## Pb<sub>2</sub>ZrSnO<sub>6</sub> in Fm-3m
PBE results
crystal density: 8.355 g/cm³
mean nearest-neighbor separation: 2.241 Å
cell length a: 8.304 Å
average nearest-neighbor distance at the 6-coordinate Zr site: 2.088 Å

## K2NiF4-type Sr<sub>2</sub>MoO<sub>4</sub>, biaxial ε<sub>∥</sub> = -3%, (001) plane
vdW-DF results
calculated E<sub>g</sub>: 0.00 eV
measured: unstrained Sr2MoO4 (I4/mmm): band gap = 0 eV (a metal, no gap)

## Ba<sub>2</sub>TiPbO<sub>6</sub> in Amm2, (001) biaxial strain, ε<sub>∥</sub> = +3%, ε<sub>⊥</sub> = 0
LDA+U results
electron effective mass m*: 0.47 m_e

## Pb2Hg3Zn3S8 in P3m1
PBE results
ΔH<sub>f</sub>: -0.38 eV/atom

## NbSiC<sub>2</sub> in R3m
PET-MAD-S 1.6 (machine-learned potential) results
remark: without LO-TO splitting
maximum zone-center phonon frequency (no LO-TO splitting): 762 1/cm

## MoSSe in P-6m2, P-6m2 ordering, 30% unlike pairs
LDA results
volume: 18.3 Å³ per atom

## ZrRuN<sub>2</sub> in R-3m
PBEsol results
calculated E<sub>g</sub>: 0.41 eV

## VOCl, nanosheet
HSE06 results
remark: doubtful: this k-mesh is coarse for a metal
valence band maximum below the vacuum level: 7.17 eV

## InGaAlAs<sub>3</sub> in Imm2
optB88-vdW results
electron effective mass m*: 0.03 m_e

## ZrNbCSi in R3m
PBE results
cell length a: 3.236 Å
cell parameter along the c axis: 20.01 Å
crystal density: 6.157 g/cm³
mean nearest-neighbor separation: 2.359 Å

## NbS<sub>2</sub>, nanosheet
PET-OMat-S (machine-learned potential) results
average in-plane Young's modulus Y<sub>2D</sub>: 72.78 N/m

## Ti<sub>3</sub>N<sub>2</sub>O<sub>3</sub> in Cm, biaxial ε<sub>∥</sub> = -1%, (010) plane
r²SCAN results
remark: doubtful
hole effective mass (harmonic mean over directions): 1.308 m_e